First-principles data

compound; space group; experiment; theory; average volume per atom [A^3/atom]
AlB2-type MgB2; P6/mmm; volume 9.68 Å³/atom (diffraction); DFT (PBEsol); 9
HfGe2; Cmcm; volume 18.03 Å³/atom (diffraction); PET-MAD-S 1.6 (machine-learned potential); 18
Hf₂MnIr; Fm3̄m, no. 225; -; SevenNet-0 (machine-learned potential); 17
NbRuCoAl; F4̄3m, no. 216; -; MACE-MPA-0 (machine-learned potential); 14